Computed values

Q: What does MACE-MPA-0 (machine-learned potential) give for SnBi₂Te₄ (I-4m2, no. 119) (+0.5% uniaxial strain along [001])?
A: The ΔE vs. the undeformed cell is 0.196 meV per atom and the uniaxial stress σ (positive in tension) is 0.349 GPa.

Task: estimate the GGA-PBEsol result for SrPbO₂ (P4/mmm, no. 123).
Answer: E_form -1.95 eV atom⁻¹

Q: What does PBE+U give for SrVOF4 (Fdd2)?
A: The maximum local spin moment is 1.070 Bohr magnetons.

As measured, Nb2O5 (C2/c) has a volume of 11.91 Å³/atom (diffraction).
Q: What does SevenNet-l3i5 (machine-learned potential) give for niobia (Nb₂O₅) (I4/mmm, no. 139)?
A: The cell volume per atom is 19.7 A^3/atom.

Q: What does GGA-PBEsol give for GeZrTi₂O₈ (Cmm2, no. 35)?
A: The cell volume per atom is 10.7 A^3/atom.

Task: estimate the LDA result for BaCaRuO4 (I4mm).
Answer: net magnetic moment μ 0.00 Bohr magnetons per atom

Task: estimate the GGA-PBEsol result for Ga₂AsSb (P3m1, no. 156).
Answer: ρ 5.453 g cm⁻³, nearest-neighbor distance averaged over all atoms 2.507 Å, lattice parameter a 4.152 Å, c lattice constant 6.855 Å and avg. NN distance at the Ga site (4 neighbors) 2.554 Å

Experimentally, GaP (P63mc) has a band gap of 2.19 eV (nanostructure, film, 10 K, photoluminescence excitation).
Task: estimate the HSE03 result for 2H-gallium(III) phosphide.
Answer: computed smallest valence-to-conduction band gap at the same k-point 2.029 eV

Task: estimate the GGA-PBE result for MgCdZn₂O₄ (Amm2, no. 38).
Answer: mh* (harmonic average over directions) 0.511 m₀, GH 29.17 GPa, Young's modulus (Voigt–Reuss–Hill average) 80.03 GPa, Hill-averaged Poisson ratio 0.372 and polycrystalline longitudinal sound velocity 5.399 km s⁻¹

Q: What does AM05 give for TiSnS₄ (P-3m1, no. 164) (+0.8% biaxial strain in the (0001) plane)?
A: The computed smallest valence-to-conduction band gap at the same k-point is 0.417 eV.

Q: What does GGA-PBEsol give for BiInS3 (R3c) (remark: without LO-TO splitting)?
A: The highest optical phonon frequency at Γ is 302 1/cm.

Q: What does RPBE give for Co2CuAl (P3m1)?
A: The density of states N(E) averaged over approximately EF ± 0.2 eV is 0.827 states/eV per atom, the average electron speed at the Fermi level is 2.744 10⁵ m/s, the spin polarization ratio near the Fermi energy is -55.65 % and the maximum local spin moment is 1.755 Bohr magnetons.

Experimentally, unstrained MnS (F-43m) has a volume of 21.95 Å³/atom (diffraction).
Q: What does PET-OMat-S (machine-learned potential) give for MnS (R-3m) (+1.2% biaxial strain in the (0001) plane)?
A: The cell volume per atom is 15.7 A^3/atom.

In the lab, ZnSe (zincblende, F-43m) shows a bulk modulus of 62 GPa (ultrasonic).
Task: estimate the GGA-PBEsol result for wurtzite zinc(II) selenide (P6₃mc, no. 186).
Answer: bulk modulus K 66 GPa

Task: estimate the revPBE result for anti-NiAs-type niobium mononitride.
Answer: density of states N(E) averaged over approximately EF ± 0.2 eV 0.198 states/eV per atom

Task: estimate the r²SCAN result for Hf₆TiC₇ (R-3m, no. 166).
Answer: cell volume per atom 12.1 A^3/atom

Q: What does PBE+U give for spinel cobalt ferrite?
A: The cell volume per atom is 11.0 A^3/atom.

Q: What does r²SCAN give for InBSeF₄ (F-43m, no. 216) (remark: doubtful: it includes the strain energy of another functional's geometry)?
A: The E_form is -2.07 eV atom⁻¹.

Q: What does GGA-PBE give for NbSiC2 (P3m1)?
A: The lattice parameter a is 3.218 Å, the c lattice constant is 11.01 Å, the ρ is 4.875 g cm⁻³, the nearest-neighbor distance averaged over all atoms is 1.974 Å, the shortest C–X distance (X in the first shell) is 1.918 Å and the longest C–X distance (X = first-shell neighbor) is 2.090 Å.

Q: What does HSE06@PBE give for lithium calcium orthosilicate (Li₂CaSiO₄) (P3₁21, no. 152)?
A: The computed smallest valence-to-conduction band gap at the same k-point is 6.896 eV.

Task: estimate the GGA-PBEsol result for ZrSnSSe3 (P3m1) (+2.4% biaxial strain in the (0001) plane).
Answer: electron band mass 0.44 m₀

Q: What does PET-OMat-S (machine-learned potential) give for Al₄SbAs₃ (P-43m, no. 215)?
A: The GH is 35.72 GPa, the Young's modulus (Voigt–Reuss–Hill average) is 89.86 GPa, the c11 is 94.57 GPa, the c12 is 45.53 GPa, the c44 is 45.96 GPa and the Hill-averaged Poisson ratio is 0.258.

Q: What does LDA give for a 2D slab of germanium monoselenide (GeSe) (+1.5% uniaxial strain along a shortest lattice vector)?
A: The mh* (harmonic average over directions) is 0.129 m₀, the ΔE vs. the undeformed cell is 1.202 meV per atom and the uniaxial stress (tension positive) is 0.655 N/m.

Task: estimate the PBE+D3 result for B4N3Sb (Imm2) (remark: doubtful: it includes the strain energy of another functional's geometry).
Answer: E_form 0.15 eV atom⁻¹